HSE06+D3 run on O₄₀Pd₇Se₁₆Zn (P1̄, No. 2) finished: formation energy per atom = -0.68 eV/atom
r2SCAN run on β-BeO finished: formation energy per atom = -2.96 eV/atom; vs measured: BeO (P63mc): formation enthalpy -599 kJ/mol (298 K)
r²SCAN+rVV10 run on B₂Nb₃ (P4/mbm, No. 127) finished: formation energy per atom = -0.73 eV/atom
r2SCAN run on La₃Tl (Pm3̄m, No. 221) finished: formation energy per atom = -0.32 eV/atom
HSE06+D3 run on Se₂Si (Ibam, No. 72) finished: formation energy per atom = -0.48 eV/atom; vs measured: formation enthalpy -180 kJ/mol (298 K, thermochemical tables)
r2SCAN run on In₃₁O₃₂Ru (I4mm, No. 107) finished: formation energy per atom = -1.49 eV/atom
optB86b-vdW run on Bi₄SrTe₇ (P3̄m1, No. 164) finished: formation energy per atom = -0.47 eV/atom
r2SCAN run on AuCa₂Sn (P4/mmm, No. 123) finished: formation energy per atom = -0.78 eV/atom
PBEsol run on Ag₃Ba₄Mg (Pmm2, No. 25) finished: formation energy per atom = -0.18 eV/atom
r2SCAN run on Bi₃Sr₄ (I4̄3d, No. 220) finished: formation energy per atom = -1.09 eV/atom
r²SCAN+rVV10 run on As₈Ga₃₁Sb₂₄Ti (P1, No. 1) finished: formation energy per atom = -0.24 eV/atom
HSE06 run on CuInMg₂S₄ (I4̄2m, No. 121) finished: formation energy per atom = -1.10 eV/atom
r2SCAN run on B₆TaZr₂ (P6/mmm, No. 191) finished: formation energy per atom = -0.95 eV/atom
r2SCAN run on alpha-Mg2V2O7 (P21/c) finished: formation energy per atom = -2.78 eV/atom; vs measured: Mg2V2O7 (triclinic, P-1): formation enthalpy -2835.9 kJ/mol, or -2.672 eV/atom (298 K)
HSE06 run on K₂O₉Si₄ wadeite finished: formation energy per atom = -2.73 eV/atom; vs measured: K2O9Si4 (β): formation enthalpy -4330.4 kJ/mol (298 K)
HSE06 run on monoclinic FeNbO₄ (P2/c, No. 13) finished: formation energy per atom = -2.34 eV/atom